Calculated properties

Calculations on MgIn2SnAs4 (I-42m) with G0W0 with spin-orbit coupling yield a computed band-gap energy of 0.91 eV. Calculations on chalcopyrite AlCuS2 with hybrid DFT (HSE06) yield a computed band-gap energy of 3.15 eV. Experiment gives AlCuS2 (I-42d) a band gap of 3.4 eV. Calculations on OsVO4 (Cmmm) with r2SCAN+U yield a computed band-gap energy of 0.00 eV. Calculations on Na2CS3 (C2/c) with hybrid DFT (HSE06) yield a computed band-gap energy of 2.62 eV. With DD-r2SCANH with spin-orbit coupling, we obtain for Y2O2Te (I4/mmm) a computed band-gap energy of 2.15 eV. Calculations on MnSiN2 (Pna21) with hybrid DFT (HSE06) yield a computed band-gap energy of 3.88 eV. In the lab, it shows a band gap of 3.5 eV (powder, diffuse reflectance). Calculations on Ba7Ru2O12 (P21212) with hybrid DFT (HSE06) yield a computed band-gap energy of 2.83 eV. Calculations on Dy2O3 (Ia-3) with hybrid DFT (HSE06) (remark: 4f levels left out) yield a computed band-gap energy of 5.48 eV. When Dy2O3 (Ia-3) is measured, the band gap is 4.9 eV (optical edge). With DD-r2SCANH, we obtain for zinc-blende LiF a computed band-gap energy of 14.56 eV. When LiF (Fm-3m) is measured, the band gap is 14.2 eV. Calculations on Rh3LaO6 (C2/m) with DFT (r2SCAN) yield a computed band-gap energy of 1.90 eV. Calculations on AuSr2P (Fm-3m) with hybrid DFT (HSE06) yield a computed band-gap energy of 0.91 eV. With hybrid DFT (HSE06), we obtain for rhombohedral CsGeCl3 (R3m) a computed band-gap energy of 2.43 eV. With hybrid DFT (HSE06), we obtain for Be2SiC2 (P63mc) a computed band-gap energy of 1.21 eV. Calculations on Be2WC2 (P63/mmc) (NSP calculation) with hybrid DFT (HSE06) yield a computed band-gap energy of 0.37 eV. With r2SCAN+rVV10, we obtain for TaZn2 (Fd-3m) a computed band-gap energy of 0.00 eV. Calculations on In2Lu2Ba3O9 (R3) with hybrid DFT (HSE06) yield a computed band-gap energy of 4.12 eV. Calculations on PdNa2H4 (I4/mmm) with hybrid DFT (HSE06) yield a computed band-gap energy of 3.47 eV. With hybrid DFT (HSE06), we obtain for BaSbO3 (I4/m) a computed band-gap energy of 1.49 eV. Experiment gives BaSbO3 (breathing-distorted cubic perovskite, Fm-3m) a smallest direct gap of 2.54 eV (powder, 300 K, diffuse reflectance spectroscopy). Calculations on Al4CuO8H3 (R-3m) with hybrid DFT (HSE06) yield a computed band-gap energy of 4.09 eV. With hybrid DFT (HSE06), we obtain for Si2TeS3 (P21) a computed band-gap energy of 3.03 eV. With DFT (r2SCAN), we obtain for IrPtGa3 (Pnc2) a computed band-gap energy of 0.00 eV. With r2SCANh, we obtain for AuCoO2 (P63/mmc) a computed band-gap energy of 1.27 eV. Calculations on WBSe3 (P-3m1) with HSE06+D3 yield a computed band-gap energy of 1.48 eV. With DFT (r2SCAN), we obtain for Ti2NiO5 (Cmcm) a computed band-gap energy of 1.56 eV.